First-principles data

Crystal, Space group, Method, Volume [Å³/atom], experiment
Ga2Ti8W, C2/m, DFT (r2SCAN), 16.5, -
CLi2MnO7S, P21/m, r2SCAN+U, 11.8, -
Rh4Sb3Si, Pm, DFT (r2SCAN), 17.5, -
AlCdF6Tl, Imma, DFT (r2SCAN), 14.8, -
Ta5Cu4Si4, I4/m, DFT (r2SCAN), 14.1, -
As2MoO7, P21/c, r2SCAN+U+rVV10, 13.9, "volume 14.08 Å³/atom (293 K, diffraction)"
As3PSc8Se4, R-3m, DFT (r2SCAN), 20.3, -
Bi3CmRu4O14, R-3m, DFT (r2SCAN), 12.5, -
Ca3NPd, Pm-3m, DFT (r2SCAN), 21.8, -
CaF7PbRb, Cmcm, DFT (r2SCAN), 16.8, -
Cs3Fe2I8, C2/m, r2SCAN+U+rVV10, 45.9, -
C11H10Br2N4, C2/c, r2SCAN+rVV10, 11.1, -